Calculated properties

Task: estimate the PBE0 result for Cu2AlGaO4 (space group P-3m1).
Answer: calculated minimum direct band gap 4.859 eV

Q: What does GGA-PBEsol give for HgZnTe$_{2}$ (space group R3m) (under biaxial strain of +2% in the (0001) plane)?
A: The strain energy is 5.998 meV per atom and the average of the two in-plane principal stresses (tension taken as positive) is 1.555 GPa.

Task: estimate the PBE+D3(BJ) result for Ga2SeS (space group R3m) (remark: without LO-TO splitting).
Answer: maximum zone-center phonon frequency (no LO-TO splitting) 332 cm^-1
As measured, GaSe0.5S0.5 (alloy, layered hexagonal, P63/mmc) has a highest zone-centre phonon of 340 cm⁻¹ (Raman spectroscopy).

Task: estimate the r²SCAN result for InLiO (space group P4/mmm).
Answer: density of electronic states g(E) within roughly 0.2 eV on either side of the Fermi level 0.129 states/eV per atom